Calculated properties

| Crystal | Space group | System | Method | Remark | Result | expt. |
|---|---|---|---|---|---|---|
| Au2Cu2In3Sn | Pmm2, #25 | biaxial ε_∥ = +0.5%, (001) plane | PBE | - | DOS within ~0.2 eV of E_F 0.337 states/eV per atom; elastic strain energy 0.263 meV/atom; mean in-plane normal stress in the tension-positive convention 0.420 GPa | - |
| ordered GdGa0.5Al0.5O3 | Cm, #8 | - | PBEsol | - | net magnetic moment μ 1.4 μ_B/atom | - |
| CrMoC2 | R-3m, #166 | - | SevenNet-0 (machine-learned potential) | - | average volume per atom 10 Å³ per atom | - |
| Si6GeSn5 | P3m1, #156 | - | PET-OMat-S+D3(BJ) (machine-learned potential) | - | lowest zone-center optical phonon frequency (negative if imaginary) 28.93 cm⁻¹ | - |
| ordered Hf0.25Ti0.75O2 | C222, #21 | - | GFN1-xTB (tight binding) | doubtful | electron band mass 1.19 m_0 | - |
| Lu3GaN4 | Pm-3m | - | MACE-MPA-0 (machine-learned potential) | without LO-TO splitting | maximum zone-center phonon frequency (no LO-TO splitting) 489 cm⁻¹ | - |
| ordered MgSe0.25Te0.75 | Cm, #8 | +3% biaxial strain parallel to (001), zero out-of-plane strain | PBE+D3 | - | theoretical smallest direct gap 1.787 eV | - |
| rutile SnO2 | P42/mnm, #136 | - | LDA | doubtful | ε_∞ (isotropic average) 4.458; mean long-wavelength refractive index 2.111 | electronic permittivity 4.1 (approximate value), refractive index 1.997 (at 589 nm) |
| ordered Zr0.25Ti0.75Si | Pm, #6 | - | PBE | doubtful: it includes the strain energy of another functional's geometry | ΔE_f -0.8 eV per atom | - |
| Mn2Zr2O7 | Ima2, #46 | - | PBE+U | - | largest local magnetic moment (spin contribution) 4.640 μB | - |
| wurtzite BAs | - | biaxial ε_∥ = -2%, (0001) plane | PBE | - | lowest zone-center optical phonon frequency (negative if imaginary) 133.7 cm⁻¹; ε_∞ (isotropic average) 9.602; mean long-wavelength refractive index 3.099; linear birefringence (e-ray index minus o-ray index) 0.162 | unstrained BAs (F-43m): refractive index 3.29 (at 657 nm, Fabry-Perot interference) |
| Ba2TiSnO6 | P4/mmm, #123 | biaxial ε_∥ = +3%, (001) plane | r2SCAN | - | (001) out-of-plane strain -1.822 % | - |
| ordered In0.4Al0.6P0.4As0.6 | R3m, #160 | - | r2SCAN | - | ΔE_f -0.5 eV per atom | - |
| KCdSb | P4/nmm, #129 | - | AM05 | without LO-TO splitting | maximum zone-center phonon frequency (no LO-TO splitting) 142 cm⁻¹ | - |
| ZrTi2GeO8 | P2 | - | PBE | - | lattice constant a 5.412 angstrom; length of lattice vector b 5.420 angstrom; unit-cell edge length c 5.687 angstrom; crystal density 4.385 g/cm³; mean nearest-neighbour (NN) spacing 1.941 angstrom; conventional-cell β 118.4 ° | - |
| Tl2O3 | R-3c, #167 | - | PBE | - | B_0 109 GPa | Tl2O3 (cubic bixbyite-type, Ia-3): bulk modulus 156 GPa (300 K, high-pressure angle-dispersive powder XRD) |